In the lab, CdSiAs2 (I-42d) shows a band gap of 1.6 eV. hybrid DFT (HSE06) gives chalcopyrite cadmium silicon diarsenide a calculated min. direct gap of 1.489 eV.
HSE06@PBE predicts that zinc gallium sulfide (P-42m) has a calculated min. direct gap of 3.208 eV.
DFT (r2SCAN) gives SrIn<sub>2</sub>As<sub>2</sub> (P6<sub>3</sub>/mmc) (-2.4% uniaxial strain along [11-20]) a calculated min. direct gap of 0.185 eV.
HSE06@PBE gives BaB<sub>2</sub>ZrO<sub>6</sub> (R-3) (-2% biaxial strain in the (0001) plane) a calculated min. direct gap of 6.853 eV.
Experimentally, Al0.5Ga1.5O3 (alloy, monoclinic beta, C2/m) has a band gap of 5.15 eV (film, XPS energy loss onset). PBE+SOC predicts that Ga<sub>3</sub>AlO<sub>6</sub> (Cm) (+0.5% biaxial strain in the (100) plane) has a calculated min. direct gap of 2.376 eV.
HSE06@PBE gives Ca<sub>4</sub>Se<sub>3</sub>Te (Cm) a calculated min. direct gap of 3.308 eV.
hybrid DFT (HSE06) predicts that Sc<sub>2</sub>InN<sub>3</sub> (I4/mmm) has a calculated min. direct gap of 1.670 eV.
PBE0@PBE gives MgCdGe<sub>2</sub>O<sub>4</sub> (Pm) a calculated min. direct gap of 3.892 eV.
PBE0 gives PbAl<sub>2</sub>TiO<sub>6</sub> (I-42m) a calculated min. direct gap of 2.847 eV.
r²SCANh predicts that vanadium(V) oxide arsenate (P-1) has a calculated min. direct gap of 2.486 eV.
Measurements on unstrained LiCl (rock salt, Fm-3m) find a band gap of 9.4 eV (mostly low-temperature values). HSE06@PBE gives rock-salt lithium chloride (-2% biaxial strain in the (001) plane) a calculated min. direct gap of 7.881 eV.
DFT (r2SCAN) gives thallous fluoride (Fm-3m) a calculated min. direct gap of 2.582 eV.
revTPSS gives Sr<sub>2</sub>TiSnO<sub>6</sub> (Fm-3m) (-2% biaxial strain in the (001) plane) a calculated min. direct gap of 3.368 eV.
In experiments on unstrained PbTe (rocksalt, Fm-3m), the smallest direct gap is 0.32 eV (300 K, direct). DFT (PBE) gives rock-salt lead(II) telluride (Fm-3m) (+1% uniaxial strain along [001]) a calculated min. direct gap of 0.815 eV.
In experiments on GaAlO3 (alloy, R-3c), the band gap is 6.45 eV (film, XPS energy-loss onset). HSE06@PBE predicts that GaAlO<sub>3</sub> (Imma) has a calculated min. direct gap of 3.813 eV.
Experimentally, unstrained HfO2 (phase not stated) has a smallest direct gap of 5.9 eV. DFT (PBEsol) predicts that hafnium dioxide (P4<sub>2</sub>/nmc) (-1.6% biaxial strain in the (001) plane) has a calculated min. direct gap of 4.663 eV.
DFT (LDA) gives a sheet of AlNbAs2Br2 a calculated min. direct gap of 0.733 eV.
DFT (PBEsol) predicts that TiWO<sub>5</sub> (Pmn2<sub>1</sub>) (+1% biaxial strain in the (010) plane) has a calculated min. direct gap of 1.321 eV.
Experiment gives unstrained InTe (tetragonal TlSe-type, I4/mcm) a band gap of 0.4 eV (77 K, scanning tunnelling spectroscopy). PBE0 gives indium(II) telluride (P-6m2) (+1.5% biaxial strain in the (0001) plane, other dimensions held) a calculated min. direct gap of 1.208 eV.
DFT (PBE) predicts that HfSnN<sub>2</sub>F<sub>2</sub> (P-4m2) has a calculated min. direct gap of 1.766 eV.
DFT (PBEsol) predicts that CaTlScN2 (R3m) has a calculated min. direct gap of 1.985 eV.
When BP (F-43m) is measured, the smallest direct gap is 4.25 eV (film, photo- and electroreflectance). RPBE gives wurtzite boron monophosphide (P6<sub>3</sub>mc) (+0.5% biaxial strain in the (0001) plane) a calculated min. direct gap of 2.716 eV.
rev-vdW-DF2 gives GeBi<sub>2</sub>Sb<sub>2</sub>Te<sub>7</sub> (P3m1) (+3% biaxial strain in the (0001) plane) (remark: doubtful: the gap is so narrow that the bands may be crossed or inverted) a calculated min. direct gap of 0.137 eV.
hybrid DFT (HSE06) gives disodium telluride (P6<sub>3</sub>/mmc) a calculated min. direct gap of 1.672 eV.
r²SCAN+rVV10 gives Pb<sub>2</sub>MgS<sub>2</sub>Se (P-3m1) (+3% biaxial strain in the (0001) plane) a calculated min. direct gap of 1.023 eV.
HSE06@PBE gives W3MoS2Se6 (Pm) (+1.5% uniaxial strain along [010]) a calculated min. direct gap of 1.667 eV.
GW (G0W0@PBE) predicts that SiGe (P3m1) (at 1 GPa) has a calculated min. direct gap of 1.149 eV.
PW91 predicts that NaTlO<sub>2</sub> (R-3m) has a calculated min. direct gap of 0.669 eV.
GW (G0W0@LDA) gives ScInN<sub>2</sub> (P4/mmm) (at 3 GPa) a calculated min. direct gap of 1.522 eV.
In the lab, unstrained Sb2Se3 (Pnma) shows a smallest direct gap of 1.22 eV. HSE06@PBE predicts that antimony(III) selenide (Pnma) (+2% uniaxial strain along [010]) has a calculated min. direct gap of 1.203 eV.
rev-vdW-DF2 gives Na2PtO2 (Immm) (+1.5% uniaxial strain along [001]) a calculated min. direct gap of 1.953 eV.
DFT (PBEsol) gives MgZnSSe (P3m1) (at 6 GPa) a calculated min. direct gap of 2.163 eV.